First-principles data

Within PET-MAD-S 1.6 (machine-learned potential), Se4 Sn1 Ti1 (space group #74) (biaxially strained by -2.25% in the (001) plane) is found to have a cell volume per atom of 24 A^3/atom.
molybdomenite (PbSeO3) (biaxially strained by +1.6% in the (001) plane) was studied in rVV10, where its cell volume per atom equals 17 A^3/atom. When unstrained PbSeO3 (P21/m) is measured, the volume is 16.00 Å³/atom (diffraction).
Within PBE, δ-VN is found to have a cell volume per atom of 9 A^3/atom. When VN (Fm-3m) is measured, the volume is 8.79 Å³/atom (diffraction).
Within MACE-MPA-0 (machine-learned potential), YGa3InN5 (space group Imm2) is found to have an E_form of -0.3 eV per atom.
Co1 Ge2 O6 Te1 (space group #225) was studied in PBE, where its magnetic moment per atom equals 0.3 μB per atom.
Within LDA, VWS4 (space group P-6m2) (remark: doubtful: it includes the strain energy of another functional's geometry) is found to have an E_form of -1.1 eV per atom.
α-quartz SiO2 (space group #154) (+2% uniaxial deformation along [1-100]) was studied in non-SCC DFTB (tight binding) (remark: without LO-TO splitting), where its highest optical phonon frequency at Γ equals 1186 1/cm. In experiments on unstrained SiO2 (P3221), the highest zone-centre phonon is 1157 cm⁻¹ (1.5 K, infrared reflectivity fit).
Within PBE, zincblende ZnO is found to have a lattice parameter along the a axis of 4.619 Å, a mass density of 5.486 g/cm^3, an average nearest-neighbour interatomic distance of 2.000 Å, a shortest center-to-vertex distance in the O coordination polyhedron of 2.000 Å and a maximum first-shell O–neighbour separation r_max of 2.000 Å. In the lab, it shows a = 4.47 Å (zinc-blende). In the lab, ZnO (phase not stated) shows a density of 5606 kg/m³, or 5.606 g/cm³ (hexagonal).
Within PBE, Ga2 In1 N4 Y1 (space group #8) (remark: without LO-TO splitting) is found to have a highest optical phonon frequency at Γ of 591 1/cm.
Al1 B1 C2 Na2 (space group #187) was studied in LAK (remark: doubtful: the gap is so narrow that the bands may be crossed or inverted), where its calculated minimum direct band gap equals 0.526 eV.
Within PBE, Pb4S3Se (space group Pm) is found to have a calculated bandgap energy of 0.3 eV.
TaV2NbSi4 (space group Pmmm) (on the lattice of TaZr2NbSi4) was studied in PBE, where its average DOS within approximately ±0.2 eV of the Fermi level equals 0.757 states/eV per atom.
Within GW (G₀W₀@PBE), Se1 Zn1 (biaxially strained by -1.5% in the (001) plane) is found to have a calculated minimum direct band gap of 2.401 eV. As measured, unstrained Se1 Zn1 (F-43m) has a band gap of 2.58 eV (298 K, direct).
Mo1 S1 Te1 (space group #8) (+4.5% uniaxial deformation along [001]) was studied in r2SCAN, where its calculated minimum direct band gap equals 0.944 eV.
Within r2SCAN, Co2 P1 Sb1 Zr2 (space group #160) (remark: doubtful: it includes the strain energy of another functional's geometry) is found to have an E_form of -0.9 eV per atom.
CsCl-type RbBr (space group #221) (+2.25% strain along the [110] axis, no transverse cell relaxation) was studied in r2SCANh, where its calculated bandgap energy equals 5.5 eV. Experimentally, unstrained RbBr (rocksalt, Fm-3m) has a band gap of 7.4 eV.